First-principles data

AlBN₂ in P3m1 by WC => effective mass of electrons 0.49 m0
wolframite-type GaTaO₄ by DFT (LDA) => effective mass of electrons 0.91 m0
BaSrTi₂O₆ in Amm2, -1% (010) biaxial strain by rev-vdW-DF2 => calculated lowest direct band-gap energy E_dir 2.297 eV [experiment: BaSrTi2O6 (alloy, Pm-3m): smallest direct gap = 3.96 eV (film, optical transmittance)]
WVS₄ in P6̄m2 by r²SCAN+rVV10 => mean density of states in a window of roughly ±0.2 eV centred on EF 0.123 states/eV per atom, spin polarisation in the vicinity of the Fermi level -55.81 %, maximum site-projected spin moment 1.001 μ_B
InP in P6₃mc, pressurized to 10 GPa by DFT (LDA) => V/N 22 Å^3/atom [experiment: InP (F-43m) at ambient pressure: volume = 25.27 Å³/atom (diffraction)]
HgMg3S4 in P3m1 by DFT-PBE => ΔEf -1.1 eV atom⁻¹
CoNiSn₂ in Pmm2 by DFT-r2SCAN => mean density of states in a window of roughly ±0.2 eV centred on EF 0.358 states/eV per atom, mean magnitude of the group velocity on the Fermi surface 3.891 10⁵ m/s, spin polarisation in the vicinity of the Fermi level -1.22 %, maximum site-projected spin moment 1.290 μ_B
Hg₃S₂Te in P3m1 by DFT-PBE => ΔEf -0.1 eV atom⁻¹
PdMoTe₄ in P3̄m1, pressurized to 1 GPa by rev-vdW-DF2 => mean density of states in a window of roughly ±0.2 eV centred on EF 0.636 states/eV per atom
PtNi₃Si₄ in Pm, -0.8% (001) biaxial strain by TPSS => mean density of states in a window of roughly ±0.4 eV centred on EF 0.277 states/eV per atom
MoNbSe4 in P-6m2 by PBE+SOC => calculated electronic band gap 0.0 eV
TaP in P6̄m2, at the lattice parameters of MoP by RPBE => mean density of states in a window of roughly ±0.2 eV centred on EF 0.152 states/eV per atom, mean magnitude of the group velocity on the Fermi surface 4.498 10⁵ m/s
YInN2 in P4/mmm by DFT-r2SCAN => ΔEf -0.9 eV atom⁻¹
GeZrO₃ in Pm3̄m by SevenNet-l3i5 (machine-learned potential) => shear modulus (VRH average) 54.21 GPa, Hill-averaged Young's modulus 145.4 GPa, single-crystal elastic constant C11 301.1 GPa, single-crystal elastic constant C12 78.40 GPa, single-crystal elastic constant C44 31.95 GPa, Voigt-Reuss-Hill Poisson ratio ν_VRH 0.341
AgGaSSe in P6̄m2 by r²SCAN+D4 => mean density of states in a window of roughly ±0.2 eV centred on EF 0.383 states/eV per atom
BaTiO2S in Pmm2, -1.6% biaxial strain in the (010) plane by DFT-r2SCAN => calculated electronic band gap 1.8 eV